Calculated properties

With rev-vdW-DF2, we obtain for HfMoSeTe3 [P3m1] a formation energy of -0.57 eV/atom.
With PBE+D3(BJ), we obtain for S2SeSn2Te [No. 156] a formation energy of -0.34 eV/atom.
With DFT (PBE), we obtain for MgB2HfO6 [R-3] a formation energy of -2.83 eV/atom.
With PET-MAD-S 1.6+D3(BJ) (machine-learned potential), we obtain for GaAuS3 (gallium gold sulfide) [No. 15] a formation energy of -0.34 eV/atom.
With DFT (r2SCAN), we obtain for RuPtInSb (ruthenium platinum indium antimonide) [No. 8] a formation energy of -0.26 eV/atom.
Calculations on KAgCl2 [Cm] with r2SCAN+D3(BJ) (remark: doubtful: it includes the strain energy of another functional's geometry) yield a formation energy of -1.31 eV/atom.
With r2SCAN+D3(BJ), we obtain for BiBrCdS2 [No. 12] (remark: doubtful: it includes the strain energy of another functional's geometry) a formation energy of -0.81 eV/atom.
Calculations on Heusler Cu2NiSn with DFT (PBEsol) (remark: doubtful: it includes the strain energy of another functional's geometry) yield a formation energy of 0.02 eV/atom. Experiment gives Cu2NiSn (alloy, Fm-3m) a formation enthalpy of -56.39 kJ/mol (298 K, tin solution drop calorimetry).
Calculations on Mn2Fe2N [Pmma] with DFT (PBEsol) (remark: doubtful) yield a formation energy of -0.12 eV/atom.
With PET-OMat-S (machine-learned potential), we obtain for the Co-Ir compound Co6Ir [No. 164] a formation energy of 0.04 eV/atom.
With PET-OMat-S (machine-learned potential), we obtain for the Co-Ni-Cu compound CoNiCu [No. 42] a formation energy of 0.12 eV/atom.
With PET-OMat-S (machine-learned potential), we obtain for Al2AsInN2 [No. 156] a formation energy of -0.35 eV/atom.
With PET-OMAD-S (machine-learned potential), we obtain for Ge2Se3Sn [No. 8] a formation energy of -0.31 eV/atom.
Calculations on GeMgO6Zn4 [No. 156] with DFT (PBE) yield a formation energy of -1.50 eV/atom.
With PET-OMAD-S (machine-learned potential), we obtain for Pb3S8Si [No. 166] a formation energy of -0.15 eV/atom.
With PBE+D2, we obtain for In2GaSb2As [Imm2] a formation energy of 0.06 eV/atom.
With PBE+D3(BJ), we obtain for WReSe4 (tungsten rhenium selenide) [No. 187] a formation energy of -0.31 eV/atom.
With DFT (PBE), we obtain for GeHfO8Zr2 [No. 8] a formation energy of -2.91 eV/atom.
With PBE+U, we obtain for orthorhombic As2Ni3O8 a formation energy of -1.54 eV/atom. In experiments on As2Ni3O8 (phase not stated), the formation enthalpy is -1849.3 kJ/mol, or -1.4744 eV/atom (298.15 K).
With DFT (PBEsol), we obtain for ScPO4 [I-4] a formation energy of -2.91 eV/atom.
Calculations on Ti3Al [P63/mmc] with r2SCAN+rVV10 yield a formation energy of -0.31 eV/atom. Measurements on it find a formation enthalpy of -0.25 eV/atom.
Calculations on Ba3In2O3Te3 [No. 44] with MACE-MPA-0 (machine-learned potential) yield a formation energy of -1.49 eV/atom.
Calculations on GeN4SiZn2 [No. 4] with PET-OMAD-S (machine-learned potential) yield a formation energy of -0.63 eV/atom.
With DFT (PBE), we obtain for Hg2SbCl [R3m] a formation energy of -0.21 eV/atom.